trigonal Si2Se3 in P-31m, No. 162 was studied in LDA (VWN), where its density of states within about 0.2 eV of the Fermi level equals 0.388 states/eV per atom. LuNi2 Laves phase in Fd-3m, No. 227 was studied in AM05, where its density of states within about 0.2 eV of the Fermi level equals 0.619 states/eV per atom. Within revTPSS, tetragonal Mn-Fe-Pt-Ni compound MnFe2Pt2Ni in P4/mmm, No. 123 (remark: not the ground state) is found to have a density of states within about 0.2 eV of the Fermi level of 0.822 states/eV per atom, a spin polarisation near the Fermi level of -54.74 % and a largest spin moment on one atom of 3.713 μB. Mn3Ir in P63/mmc was studied in LDA, where its density of states within about 0.2 eV of the Fermi level equals 1.037 states/eV per atom. hexagonal Hf-Pt-Pd-Al compound Hf3Pt2PdAl3 in P-62m, No. 189 was studied in WC, where its density of states within about 0.2 eV of the Fermi level equals 0.294 states/eV per atom. mitrofanovite Pt3Te4 (at 0.5 GPa) was studied in GGA-PBEsol, where its density of states within about 0.2 eV of the Fermi level equals 0.321 states/eV per atom. cubic Ca-La-Ga compound CaLaGa4 in F-43m, No. 216 (in the CaLaAl4 lattice) was studied in PBEsol+D3(BJ), where its density of states within about 0.2 eV of the Fermi level equals 0.588 states/eV per atom. rhombohedral Co-Pt-Fe compound CoPtFe5 in R3m, No. 160 was studied in GGA-PBEsol, where its density of states within about 0.2 eV of the Fermi level equals 1.073 states/eV per atom, its spin polarisation near the Fermi level equals -56.26 % and its largest spin moment on one atom equals 2.751 μB. Within SOGGA, orthorhombic Pd-Mn compound Pd5Mn in Cmmm, No. 65 is found to have a density of states within about 0.2 eV of the Fermi level of 1.151 states/eV per atom, a spin polarisation near the Fermi level of 7.34 % and a largest spin moment on one atom of 3.897 μB. hexagonal titanium palladium silicide (TiPdSi) in P-62m, No. 189 was studied in optB88-vdW, where its density of states within about 0.2 eV of the Fermi level equals 0.572 states/eV per atom and its energy relative to the Pnma structure equals 31.06 meV/atom. Within vdW-DF-cx, tetragonal Y-Co-Ga compound YCoGa5 in P4/mmm, No. 123 ((001) in-plane biaxial strain of +0.75%) is found to have a density of states within about 0.2 eV of the Fermi level of 0.279 states/eV per atom. SnGePb4 in Cm was studied in LDA, where its density of states within about 0.2 eV of the Fermi level equals 0.233 states/eV per atom. tetragonal Co-Pd-Ni-Cu compound CoPd4Ni2Cu in P4mm, No. 99 was studied in HSE (remark: doubtful: the cell isn't fully relaxed), where its density of states within about 0.2 eV of the Fermi level equals 0.444 states/eV per atom, its spin polarisation near the Fermi level equals -57.71 % and its largest spin moment on one atom equals 2.298 μB. tetragonal titanium molybdenum silicide (Ti2MoSi2) in P4/mbm, No. 127 was studied in HSE, where its density of states within about 0.2 eV of the Fermi level equals 0.279 states/eV per atom. tetragonal Ca-Pt-Zn-Sn compound CaPt2ZnSn in P4/nmm, No. 129 was studied in GGA-PBEsol, where its density of states within about 0.2 eV of the Fermi level equals 0.448 states/eV per atom. alpha-titanium in P6_3/mmc, No. 194 was studied in GGA-PBEsol, where its density of states within about 0.2 eV of the Fermi level equals 1.131 states/eV per atom, its mean Fermi velocity equals 2.700 10⁵ m/s, its shear modulus (Hill average) equals 44.89 GPa, its Young's modulus (Hill average) equals 119.6 GPa, its elastic constant C11 equals 178.4 GPa and its elastic constant C12 equals 92.98 GPa. In the lab, Ti (P63/mmc) shows a shear modulus of 44 GPa, a Young's modulus of 116 GPa (ultrasonic pulse-echo), a C11 of 162.4 GPa (hcp, single crystal, 298 K) and a C12 of 92 GPa (hcp alpha, single crystal, ultrasonic). Within HSE, tetragonal Rh-Cu-Al compound Rh2CuAl4 in I4/mmm, No. 139 is found to have a density of states within about 0.2 eV of the Fermi level of 0.291 states/eV per atom. tetragonal scandium iridium palladium silicide (Sc2Ir3PdSi4) in P-4m2, No. 115 was studied in PBEsol+U, where its density of states within about 0.2 eV of the Fermi level equals 0.410 states/eV per atom. TiFeGe in P63/mmc was studied in rSCAN, where its density of states within about 0.2 eV of the Fermi level equals 0.810 states/eV per atom. Co3Fe2Pt in P3m1 was studied in HISS, where its density of states within about 0.2 eV of the Fermi level equals 0.339 states/eV per atom, its spin polarisation near the Fermi level equals -35.39 % and its largest spin moment on one atom equals 3.422 μB. tetragonal Ti-Ru-Cu compound Ti6RuCu in I4/mmm, No. 139 was studied in SCAN+rVV10 (remark: doubtful: the average over energy may be far from the value at the Fermi level itself, and can even change the other way), where its density of states within about 0.2 eV of the Fermi level equals 0.964 states/eV per atom. Within WC, Zr in Fm-3m is found to have a density of states within about 0.2 eV of the Fermi level of 1.426 states/eV per atom and a mean Fermi velocity of 5.108 10⁵ m/s. Within r2SCAN+rVV10, monoclinic Tl4SSe in C2/m, No. 12 ((010) in-plane biaxial strain of -0.8%) is found to have a density of states within about 0.2 eV of the Fermi level of 0.064 states/eV per atom. Within MS-PBEl, SrPd5 in F-43m is found to have a density of states within about 0.2 eV of the Fermi level of 0.798 states/eV per atom.